First-principles data

Mo5Ta (Cmmm, no. 65) | RPBE | theoretical bandgap 0.00 eV
brookite titanium dioxide (Pbca, no. 61), +3% biaxial (100) strain at constant perpendicular cell length | HSE06 | theoretical bandgap 3.99 eV [measured: unstrained TiO2 (brookite, Pbca): band gap = 3.0 eV]
2H-aluminum phosphide, applied [11-20]–[0001] shear of +2.25% | PBEsol | mean nearest-neighbour distance 2.362 angstrom | smallest first-neighbour distance of phosphorus 2.362 angstrom | distance from phosphorus to the furthest atom in its first coordination sphere 2.376 angstrom
Al2N4ScY (Cmmm, no. 65), P = 16 GPa | PBE | distance from aluminum to the furthest atom in its first coordination sphere 2.184 angstrom | ΔV/V0 -6.920 %
As2GaIn (P3m1, no. 156), biaxially strained by -0.5% in the (0001) plane | PBEsol | min. optical phonon freq. at Γ (imag. as negative) 44.15 1/cm
SnHgSeTe (Pmm2) | r2SCAN | a-axis lattice constant 4.430 angstrom | b 5.769 angstrom | lattice parameter c 4.563 angstrom | mass per unit volume 7.488 g/cm^3 | mean nearest-neighbour distance 2.839 angstrom | smallest first-neighbour distance of selenium 2.735 angstrom
AlGaInN4Sc (Imma, no. 74), biaxially strained by -1.6% in the (010) plane | PBEsol | distance from indium to the furthest atom in its first coordination sphere 2.292 angstrom | out-of-plane strain ε⊥ for the (010) orientation 0.940 %
NbO4Zr (Pmc21, no. 26) | MACE-MPA-0 (machine-learned potential) | cell volume per atom 11.7 Å^3/atom
C2SiTi (Cm, no. 8), P = 6 GPa | PBE (remark: doubtful) | average electron effective mass 1.62 m_e
BiFeO6Sc2 (R3, no. 146) | SevenNet-0 (machine-learned potential) | arithmetic mean of the Voigt and Reuss shear moduli 54.74 GPa | Young's modulus E in the Hill approximation 145.8 GPa | C11 233.0 GPa | C12 125.1 GPa | C13 102.2 GPa | C33 188.1 GPa
FeMnO6Pb2 (P4/mmm, no. 123) | PBEsol | theoretical bandgap 0.00 eV
In4Se3S (P3m1) | PBE0@PBE | theoretical bandgap 1.66 eV
monoclinic sodium carbonate, +1.5% biaxial (001) strain at constant perpendicular cell length | PBEsol | theoretical direct band gap 3.932 eV
Li2VF5 (C2/c) | r2SCAN | magnetization M 0.25 Bohr magnetons per atom
demicheleite-(Br) (bismuth sulfobromide) (Pnma, no. 62) | LDA | hole conductivity effective mass (directional harmonic mean) 0.603 m_e
zinc blende copper(I) chloride, biaxially strained by +1.5% in the (110) plane | HSE06 | theoretical direct band gap 2.295 eV [measured: unstrained CuCl (F-43m): band gap = 3.4 eV]
VO2 (vanadium dioxide) (Fm-3m, no. 225), P = 6 GPa | optB88-vdW | cell volume per atom 8.7 Å^3/atom [measured: VO2 (P21/c) at ambient pressure: volume = 9.79 Å³/atom (diffraction)]
C15 MgZn2, initial space group R32 | PBE | N(E) within ~0.2 eV of EF 0.231 states/eV per atom
MnPSe3 (manganese phosphorus triselenide) (C2/m, no. 12) | rev-vdW-DF2 | theoretical bandgap 0.58 eV [measured: MnPSe3 (R-3): optical gap = 2.5 eV]
AsBiF12Li2 (P-1, no. 2) | SevenNet-l3i5 (machine-learned potential) (remark: without LO-TO splitting) | maximum zone-center phonon frequency (no LO-TO splitting) 653 1/cm
BiO2TeY (I4mm, no. 107) | PBE+D3(BJ) | theoretical direct band gap 1.538 eV
hcp nickel | PBEsol | transverse sound velocity vt of the polycrystalline aggregate 3.107 km/s | θD from the mean sound velocity 474.8 K [measured: Ni (Fm-3m): transverse speed of sound = 2.96 km/s (293 K, isotropic solid), Debye temperature = 440 K (calorimetric, fit at T near theta/2)]
hexagonal Bi2Ge2Te5 (P-3m1, no. 164) | HSE06@PBE | theoretical bandgap 0.97 eV
Br2Mg4NSb (I-4m2, no. 119) | LDA | formation energy per atom -0.80 eV atom⁻¹